Computed values

- Ca4GeN4 (P21/c): DFT (r2SCAN) lattice thermal conductivity along a at 300 K by the Boltzmann equation in r2SCAN 4.22 W/(m K), lattice thermal conductivity along b at 300 K by the Boltzmann equation in r2SCAN 3.38 W/(m K), lattice thermal conductivity along c at 300 K by the Boltzmann equation in r2SCAN 3.37 W/(m K), free path beyond which half of the heat is carried at 300 K by the Boltzmann equation in r2SCAN 35.2 nm, mean lattice thermal conductivity with one isotope of each element at 300 K by the Boltzmann equation in r2SCAN 3.73 W/(m K), share of the heat-carrying phonons' scattering that is by four-phonon collisions at 300 K by the Boltzmann equation in r2SCAN 4.8 %
- CeO (Fm-3m): r2SCAN+rVV10 calculated band gap 0.00 eV
- NiTi2 (Fd-3m): DFT (r2SCAN) (remark: the magnetic order is undecided) magnetic moment 0.09 μB per atom
- RuTaSb (F-43m), gap: HSE06, wavelength: 365, period: 100, width: 30, height: 100: Meep, on r2SCAN with the gap of HSE06 wire-grid extinction ratio at 365 nm 40.1 dB, wire-grid transmittance at 365 nm 69 %
- Ba2Sc2B4O11 (C2/c): HSE06, with r2SCAN's spin-orbit correction calculated band gap in the photodiode 5.32 eV
- TaI2Cl2 (Immm): AMSET without the carriers' screening of phonons (r2SCAN's bands fitted to HSE06's, with spin-orbit coupling) share of polar phonons in the pure crystal's scattering of holes at 900 K 92 %, ratio of the best axis's peak power factor with holes at 900 K by AMSET to the worst axis's at that doping 16.9, peak power factor with holes at 900 K by AMSET along the best axis 2.2 μW/(cm K²), conductivity with 10¹⁹ holes per cm³ at 900 K by AMSET 0.00 S/cm, mobility with 10¹⁹ holes per cm³ at 900 K by AMSET 0.0 cm²/(V s)
- (001)-oriented melilite-type BeCa2Si2O7 surface: DFT (r2SCAN) surface energy 1.34 J/m²
- LiTlC4N4 (P-43m): hybrid DFT (HSE06) volume 24.8 Å³ per atom
- V2ZrH4 (I41/a): DFT (r2SCAN) calculated band gap 0.00 eV
- GaAg3 (P-6m2): DFT (r2SCAN) density 9.57 g/cm³, energy above competing phases 24 meV/atom, cohesive energy 2.85 eV/atom, states at Fermi level 0.23 per eV per atom
- Al2ZnO4 spinel: r2SCANh (remark: without LO-TO splitting) highest zone-center phonon 793 cm⁻¹; vs lab value: highest zone-centre phonon = 758 cm⁻¹ (single crystal, Raman)
- half-Heusler TiPtSn (F-43m): Boltzmann equation in the hybrid HSE06 share of the lattice thermal conductivity that is tunnelling between modes at 300 K by the Boltzmann equation in HSE06 0.40 %, ratio of the best direction's lattice thermal conductivity to the worst's at 300 K by the Boltzmann equation in HSE06 1.00, lattice thermal conductivity in its worst direction at 300 K by the Boltzmann equation in HSE06 19.94 W/(m K), mean width of the phonons, as a share of their frequency, at 300 K by the Boltzmann equation in HSE06 0.53 %, mean lattice thermal conductivity in HSE06 at 300 K 19.94 W/(m K)
- NbBaS3 (P63/mmc): DFT (r2SCAN) bulk modulus 53 GPa
- BeZnO2 (Pna21): an optimally tuned hybrid (PBE-based) tuned share of exact exchange at short range 30.8 %, spread of the Wannier function that it's tuned on 0.94 Å²
- La3FeO6 (Cmc21): r2SCAN, for one domain at 0 K size of the longitudinal piezoelectric coefficient d along c 0.8 pC/N
- ZrGeTe4 (Cmc21): r2SCAN+rVV10 volume 29.9 Å³ per atom; vs lab value: volume = 29.04 Å³/atom (150 K, diffraction)
- VTlO3 (Pbcm): DFT (r2SCAN) formation energy -2.10 eV per atom
- Zn2CdMg2Se5 (Imm2): hybrid DFT (HSE06) calculated least direct gap 2.63 eV
- VNb2TaTe8 (P-3m1): DFT (r2SCAN) mean absorption of a small sphere in water from 400 to 700 nm 15.3 μm² per μm³
- GaMg6Li12 (R-3): r2SCAN+rVV10 magnetic moment 0.00 μB per atom
- Ni2Gd2O5 (C2/c): DFT (r2SCAN) bulk modulus 167 GPa
- RbSO2F (P21/m), element: F, hole: whole: HSE06, with a whole hole first inflection of the F K edge in HSE06 684.9 eV, first peak of the F K edge in HSE06 685.3 eV, cross-section at the first peak of the F K edge in HSE06 0.63 Mb, tallest peak of the F K edge in HSE06 685.3 eV
- MnLaC (P4/nmm): r2SCAN+rVV10 calculated band gap 0.00 eV
- Nb2TiC2 (C2/c): r2SCAN, quasi-harmonic to first order mean linear thermal expansion at 300 K by r2SCAN 4.67 10⁻⁶/K, mean linear thermal expansion from 300 to 1000 K by r2SCAN 5.7 10⁻⁶/K, mean Grüneisen parameter at 300 K by r2SCAN 1.17, thermal pressure coefficient at 300 K by r2SCAN 2.89 MPa/K